{"compound": "τ-AlMn", "space_group": "P4/mmm", "measured": "AlMn (τ, P4/mmm): ordered moment 1.94 μB (for Mn)", "method": "DFT-PBE", "second-order elastic constant C12 [GPa]": 42.63, "second-order elastic constant C13 [GPa]": 102.0, "second-order elastic constant C33 [GPa]": 145.9, "second-order elastic constant C44 [GPa]": 122.0, "maximum local spin moment [Bohr magnetons]": 2.369, "Poisson's ratio (Hill)": 0.238}
{"compound": "cubic AgRu3", "space_group": "Pm-3m, #221", "method": "PBE+D3(BJ)", "second-order elastic constant C12 [GPa]": 188.6, "second-order elastic constant C44 [GPa]": 143.0, "maximum local spin moment [Bohr magnetons]": 0.521, "Poisson's ratio (Hill)": 0.294, "isotropic aggregate VP [km/s]": 5.848, "vt (polycrystal) [km/s]": 3.161}
{"compound": "MnCo3", "space_group": "Pm-3m", "measured": "Co0.75Mn0.25 (alloy, Fm-3m): ordered moment 0.6 μB (for Co, average moment)", "method": "DFT-PBEsol", "second-order elastic constant C12 [GPa]": 115.6, "second-order elastic constant C44 [GPa]": 225.8, "maximum local spin moment [Bohr magnetons]": 2.076, "Poisson's ratio (Hill)": 0.155, "isotropic aggregate VP [km/s]": 6.592, "vt (polycrystal) [km/s]": 4.211}
{"compound": "FeRu", "space_group": "Pm-3m", "method": "DFT-PBEsol", "second-order elastic constant C12 [GPa]": 218.1, "second-order elastic constant C44 [GPa]": 173.7, "maximum local spin moment [Bohr magnetons]": 2.379, "Poisson's ratio (Hill)": 0.317, "isotropic aggregate VP [km/s]": 6.103, "vt (polycrystal) [km/s]": 3.159}
{"compound": "cubic cobalt aluminide (CoAl)", "space_group": "Pm-3m, #221", "system": "on the lattice of RuAl", "method": "DFT-r2SCAN", "second-order elastic constant C12 [GPa]": 47.61, "second-order elastic constant C44 [GPa]": 93.29, "maximum local spin moment [Bohr magnetons]": 0.572, "Poisson's ratio (Hill)": 0.166, "isotropic aggregate VP [km/s]": 5.080, "vt (polycrystal) [km/s]": 3.217}
{"compound": "tetragonal AgFe", "space_group": "P4/mmm, #123", "system": "on the lattice of FePt", "method": "DFT-PBE", "second-order elastic constant C12 [GPa]": 102.9, "second-order elastic constant C13 [GPa]": 153.0, "second-order elastic constant C33 [GPa]": 216.6, "second-order elastic constant C44 [GPa]": 99.28, "maximum local spin moment [Bohr magnetons]": 2.786}
{"compound": "Ni", "space_group": "Fm-3m", "measured": "C12 147.3 GPa (single crystal, 293 K, adiabatic), C44 124 GPa (cubic, single crystal, 298 K, adiabatic), ordered moment 0.6 μB (fcc, for Ni, 0 K, neutron diffraction), Poisson's ratio 0.31 (fcc), longitudinal speed of sound 5777 m/s, or 5.777 km/s (fcc, polycrystal), transverse speed of sound 3078 m/s (polycrystal, hard)", "method": "DFT-PBEsol", "second-order elastic constant C12 [GPa]": 186.0, "second-order elastic constant C44 [GPa]": 153.3, "maximum local spin moment [Bohr magnetons]": 0.659, "Poisson's ratio (Hill)": 0.294, "isotropic aggregate VP [km/s]": 6.356, "vt (polycrystal) [km/s]": 3.436}
{"compound": "alpha-iron", "measured": "C12 136 GPa (single crystal, 300 K), C44 116 GPa (α (ferrite), single crystal), ordered moment 2.18 μB (for Fe, net of 3d and 4s parts, neutron diffraction), Poisson's ratio 0.29 (polycrystal, 295 K), longitudinal speed of sound 6 km/s (298 K, isotropic average from elastic moduli), transverse speed of sound 3.24 km/s (polycrystal, 295 K)", "method": "DFT (LDA)", "second-order elastic constant C12 [GPa]": 199.2, "second-order elastic constant C44 [GPa]": 152.5, "maximum local spin moment [Bohr magnetons]": 1.918, "Poisson's ratio (Hill)": 0.298, "isotropic aggregate VP [km/s]": 6.795, "vt (polycrystal) [km/s]": 3.648}